DFT results

[DFT-r2SCAN] orthorhombic RbLi2As [#59]: mass density = 2.89 g/cm^3, energy relative to the most stable decomposition products = -24 meV/atom, cohesive energy = 2.40 eV per atom
[DFT-HSE06] tetragonal Ba2Cu3O4Cl2 [#139]: calculated Eg^dir = 2.69 eV
[DFT-r2SCAN] LuYF6 [P-6m2]: heat of formation = -4.36 eV per atom
[DFT-r2SCAN] monoclinic MgTeO4 [#13]: mass density = 5.43 g/cm^3, energy relative to the most stable decomposition products = -54 meV/atom, cohesive energy = 4.33 eV per atom
[HSE06+D3] chalcopyrite copper indium telluride: mean atomic volume = 29.0 Å³ per atom; vs measured: volume 29.33 Å³/atom (diffraction)
[r2SCAN+rVV10] tetragonal lanthanum diiodide (LaI2) [#139]: mass density = 6.02 g/cm^3, energy relative to the most stable decomposition products = 9 meV/atom, cohesive energy = 4.02 eV per atom, N(EF) = 0.38 per eV per atom
[HSEsol] tetragonal PdPt2S3 [#131]: calculated Eg^dir = 1.42 eV, mass density = 9.01 g/cm^3, energy relative to the most stable decomposition products = 1 meV/atom
[DFT-HSE06] rhombohedral Ba2AsI [#166]: mean atomic volume = 42.3 Å³ per atom
[DFT-r2SCAN] hexagonal Y2PbB2 [#187]: mass density = 7.38 g/cm^3, energy relative to the most stable decomposition products = 147 meV/atom, cohesive energy = 5.25 eV per atom, N(EF) = 0.53 per eV per atom
[DFT-r2SCAN] hexagonal LaAuPb [#194]: mean atomic volume = 27.8 Å³ per atom
[DFT-PBE] cubic Cs3NbSe4 [#217]: heat of formation = -1.14 eV per atom
[DFT-r2SCAN] tetragonal LiMnSi [#129]: mean atomic volume = 15.5 Å³ per atom
[DFT-r2SCAN] rhombohedral ZnFe2TcO6 [#148]: heat of formation = -1.62 eV per atom
[the learned potential PET-OMATPES] orthorhombic GdPt2Si [#62]: MLIP energy of the lowest competing structure found relative to the crystal (both relaxed with the same MLIP) = 28 meV/atom
[DFT-r2SCAN] LaFeNi2 [C2/m]: mean atomic volume = 15.8 Å³ per atom
[DFT-HSE06] hexagonal SrAgP [#194]: calculated Eg^dir = 0.89 eV
[DFT-PBE] rhombohedral iron(II) tantalate (FeTa2O6) [#146]: total magnetic moment per atom = 0.00 μB/atom
[r2SCAN+rVV10] triclinic CuNbI6 [#2]: heat of formation = -0.43 eV per atom
[DFT-HSE06] KBC4N4 [I41/a]: calculated band gap = 7.85 eV
[r2SCAN+U+rVV10] orthorhombic Fe2CrBr6 [#58]: heat of formation = -0.82 eV per atom
[r2SCAN+rVV10] TlBiXeO2 [Cmcm]: calculated band gap = 2.75 eV
[r2SCAN+rVV10] trigonal KH3PO4F [#143]: heat of formation = -1.93 eV per atom
[DFT-PBE] Sr2NiIrO6 [Fm-3m]: mean atomic volume = 12.4 Å³ per atom
[DFT-PBE] monoclinic trititanium pentoxide (Ti3O5) [#12]: heat of formation = -2.95 eV per atom; vs measured: formation enthalpy -2459 kJ/mol (298 K, Kubaschewski thermochemical tables)
[DFT-r2SCAN] tetragonal CsTlF4 [#140]: total magnetic moment per atom = 0.00 μB/atom
[r2SCANh] Tl2LaClF4 [P4/mmm]: mean atomic volume = 20.9 Å³ per atom
[r2SCAN+U] rhombohedral NaCoF3 [#167]: total magnetic moment per atom = 0.00 μB/atom
[DFT-r2SCAN] tetragonal Ca3Sn2 [#127]: mean atomic volume = 31.5 Å³ per atom
[r2SCAN+U] monoclinic Mg2NiMnO4 [#9]: mass density = 4.86 g/cm^3, energy relative to the most stable decomposition products = 20 meV/atom
[r2SCAN+rVV10] rhombohedral Y4P3 [#166]: bulk modulus B = 70 GPa, shear modulus of elasticity = 43 GPa, E-modulus = 107 GPa
[DFT-PBE] rhombohedral Mn2O3Br [#166]: heat of formation = -1.35 eV per atom
[an optimally tuned hybrid with spin-orbit coupling] trigonal Li2Pd3O7 [#143]: calculated band gap = 2.88 eV